DFT results

GaAl2P2As (P3m1), (11-20) surface, 5.9 Å film by GGA-PBE (remark: doubtful: it includes the strain energy of another functional's geometry) => specific surface energy 0.86 J m⁻²
C14 Mg2Sr (P63/mmc), (10-10) facet, 11.1 Å thick layer by WC => D(E) averaged from about 0.2 eV below to about 0.2 eV above E_F 0.881 states/eV per atom
WGeSi (I4mm), (110) facet, 9.3 Å thick layer by GGA-PBE => avg. NN distance r_NN 2.560 Å, slab thickness between the outermost nuclei 7.392 Å, minimum nearest-neighbour distance 2.508 Å
Sr3P4 (Fdd2), (010) surface, 12.9 Å film by HSE06@PBE => calculated bandgap energy 1.58 eV
LiI (Fm-3m), (110) facet, 10.5 Å thick layer by HSE06@PBE => calculated bandgap energy 4.46 eV [measured: bulk LiI (Fm-3m): band gap 5.9 eV]
GaIn4Te5 (R-3m) by GGA-PBE => formation enthalpy -0.28 eV per atom
3C-Ag, (111) facet, 7.2 Å thick layer by GGA-PBE => avg. NN distance r_NN 2.918 Å, slab thickness between the outermost nuclei 4.754 Å, minimum nearest-neighbour distance 2.918 Å
Ti3Nb2CN4 (Cm), Ta substituting for Nb (next to 2 C and 4 N), 25% Ta by r²SCAN => length of lattice vector a 10.16 Å, b-axis lattice constant 3.055 Å, c-axis lattice parameter 7.524 Å, average nearest-neighbor distance at the 6-coordinate dopant site 2.173 Å, per-atom volume change ΔV/V_0 -0.090 %
AuTe2I (Pmma) by PET-OMat-S (machine-learned potential) => cell volume per atom 32.2 Å3/atom [measured: volume 30.24 Å³/atom (diffraction)]
Li4GeO4 (Cmcm), neutral missing Ge atom (V_Ge), 36-atom supercell by r²SCAN => total spin magnetic moment of the cell 4 μ_B, max. atomic spin moment m_s 0.788 μ_B
CrMo2B12 (Immm) by GGA-PBEsol => D(E) averaged from about 0.4 eV below to about 0.4 eV above E_F 0.116 states/eV per atom, enthalpy of mixing ΔH_mix from the Immm end members CrB4 and MoB4 19.30 meV/atom
ZnHgMg2O4 (Amm2), neutral missing Mg atom (V_Mg), relative to the pure elements, supercell of 32 atoms by WC (remark: doubtful: it includes the strain energy of another functional's geometry) => E_f 8.22 eV
Al4Zn5MgN8 (C2) by GGA-PBEsol => electron effective mass m* 0.26 m_e
AlInN2 (P3m1), neutral interstitial Li (Li_i), biaxial ε_∥ = +1.5%, (0001) plane in the ordered lattice's basis, cell size 36 atoms, μ_i at pure-element values by SevenNet-0 (machine-learned potential) => E_f 0.02 eV
Ti2SrBaO6 (P4mm), Pb atom occupying a Sr lattice site (Pb_Sr), 1 out of 4 by GGA-PBEsol => calculated maximum gap around the Fermi energy 1.723 eV, calculated ε(lowest unoccupied) − ε(highest occupied) 1.723 eV [measured: Ba0.5Sr0.5TiO3 (alloy, Pm-3m): optical gap 3.96 eV (film)]
KSbS2 (C2/c), (001) surface, 11.7 Å film by PET-OMAD-S (machine-learned potential) => specific surface energy 0.18 J m⁻²
PbGaTi6 (P-6m2), neutral Ga antisite on the Ti site (Ga_Ti) (site 1 of 2), relative to the pure elements, supercell of 24 atoms by r²SCAN (remark: doubtful: it includes the strain energy of another functional's geometry) => E_f -0.14 eV
MoNbS4 (P-6m2), Sb atom occupying a Nb lattice site (Sb_Nb), +3% (0001) epitaxial strain, dopant fraction 1/4 by PBE+D3(BJ) => D(E) averaged from about 0.4 eV below to about 0.4 eV above E_F 0.237 states/eV per atom
Ruddlesden–Popper Zr2Ba3O7, P atom occupying an O lattice site (P_O) (site 3 of 3), 1 out of 14 by GGA-PBEsol (remark: doubtful) => total spin magnetic moment of the cell 0.333 μ_B, max. atomic spin moment m_s 0.096 μ_B
CuScSi, (10-10) thin film, thickness: approx. 11 Å, indexing: ordered cell by GGA-PBEsol => length of lattice vector a 3.910 Å, b-axis lattice constant 6.328 Å, avg. NN distance r_NN 2.531 Å, vertical distance between the top and bottom atoms 9.991 Å
PtNiAl2 (Pmmm), (110) surface, 8.5 Å film by GGA-PBEsol (remark: doubtful) => D(E) averaged from about 0.2 eV below to about 0.2 eV above E_F 0.501 states/eV per atom
BiSbTe3, neutral Bi-on-Te antisite (next to 2 Bi and 1 Sb) in a sheet, 20-atom cell, from the pure elements by MACE-MPA-0 (machine-learned potential) => E_f 0.69 eV
LiNaH4N2 (Fdd2) by PET-OMAD-S (machine-learned potential) => Hill shear modulus 15.09 GPa, isotropic Young's modulus in the Voigt–Reuss–Hill (VRH) scheme 36.66 GPa, maximum zone-centre phonon frequency ω_max of the modelled cell 3373 cm-1, ν_VRH 0.214, polycrystalline longitudinal elastic wave velocity v_l 5.431 km/s, transverse sound velocity v_t of the polycrystalline aggregate 3.274 km/s
LaLuN2 (P4/mmm), (110) surface, 12.4 Å film by GGA-PBE (remark: doubtful: the gap is so narrow that the bands may be crossed or inverted) => calculated bandgap energy 0.11 eV
Ti2ZrHfO8 (I-4m2), (100) facet, 10.2 Å thick layer by GGA-PBE => specific surface energy 0.64 J m⁻²
Sn2GeSiO8 (C2) by GGA-PBEsol => static dielectric constant κ 6.0
Zn2Pt2InMg (Imm2) by r²SCAN => D(E) averaged from about 0.4 eV below to about 0.4 eV above E_F 0.271 states/eV per atom
SnPd2Li (Fm-3m), (110) facet, 6.7 Å thick layer by GGA-PBE => workfunction 4.07 eV
CaHF (F-43m), (110) facet, 11.5 Å thick layer by GGA-PBEsol => specific surface energy 0.60 J m⁻²
K2PtCl6-type TiRb2Cl6 by HSEsol => calculated minimum direct band gap 3.471 eV
Sn2InAu (P-6m2) by LAK => D(E) averaged from about 0.4 eV below to about 0.4 eV above E_F 0.420 states/eV per atom
PtSnTe4 (C2/m) by GGA-PBEsol => calculated bandgap energy 0.00 eV